GGA-PBEsol gives the (11-20) surface of wurtzite SiGe in P63mc (9.9 Å film, hydrogen-capped) a calculated minimum vertical band gap of 1.624 eV.
r2SCAN+D3(BJ)-ATM gives the (11-20) surface of In4GaP5 in R3m (6.1 Å film) a calculated minimum vertical band gap of 1.081 eV. When bulk Ga0.2In0.8P (alloy, F-43m) is measured, the band gap is 1.54 eV (single crystal, 300 K, direct, absorption).
HSE predicts that wurtzite InAs in P63mc has a calculated minimum vertical band gap of 0.222 eV. In the lab, InAs (wurtzite, P63mc) shows a band gap of 0.48 eV (nanostructure, 10 K, polarized photocurrent spectroscopy).
HSE gives Al$_2$BAs$_3$ in P3m1, #156 a calculated minimum vertical band gap of 1.025 eV.
GLLB-SC gives a 2D form of orthorhombic GeS (2 monolayers) a calculated minimum vertical band gap of 2.800 eV. As measured, bulk GeS (Pnma) has a smallest direct gap of 1.59 eV (single crystal, 295 K, photoreflectance).
PBE+D3 gives SrFI in P4/nmm, #129 a calculated minimum vertical band gap of 4.377 eV.
DFT-LDA predicts that a (010) slab of columbite TiO$_2$ (d$_{slab}$ = 5.4 Å) has a calculated minimum vertical band gap of 2.767 eV. When bulk TiO2 (anatase, I41/amd) is measured, the smallest direct gap is 3.5 eV.
GGA-PBE gives the (001) surface of TlI in Fm-3m (7.1 Å film) a calculated minimum vertical band gap of 2.776 eV. Experimentally, bulk TlI (Cmcm) has a band gap of 2.87 eV (single crystal, 2 K, polarised reflectance).
RPBE predicts that the (010) surface of Sc2TiSiO7 in Cm (8.8 Å film) has a calculated minimum vertical band gap of 3.818 eV.
DFT-LDA gives zinc-blende ZnSe a calculated minimum vertical band gap of 0.908 eV. Experimentally, it has a band gap of 2.82 eV (zincblende, 0 K).
DFT-LDA gives a (010) slab of Ga$_3$P$_2$As in Imm2, #44 (d$_{slab}$ = 17.5 Å) a calculated minimum vertical band gap of 1.464 eV.
GGA-PBEsol gives a (11-20) slab of AlBN$_2$ in R3m, #160 (d$_{slab}$ = 4.3 Å) a calculated minimum vertical band gap of 0.984 eV.
HSE06@PBE gives MgZnSe$_2$ in P3m1, #156 a calculated minimum vertical band gap of 2.517 eV.
PBE0@PBE predicts that a (0001) slab of rhombohedral In$_2$O$_3$ (d$_{slab}$ = 7.3 Å) has a calculated minimum vertical band gap of 3.728 eV. As measured, bulk In2O3 (cubic, Ia-3) has a band gap of 2.8 eV.
GGA-PBE gives a (11-20) slab of Al$_3$As$_2$Sb in P3m1, #156 (d$_{slab}$ = 6.2 Å) a calculated minimum vertical band gap of 0.237 eV.
LAK gives a (001) slab of rutile-type ZrO$_2$ in P4$_2$/mnm, #136 (d$_{slab}$ = 4.9 Å) a calculated minimum vertical band gap of 3.067 eV. When bulk ZrO2 (monoclinic, P21/c) is measured, the smallest direct gap is 5.3 eV (electron energy loss spectroscopy).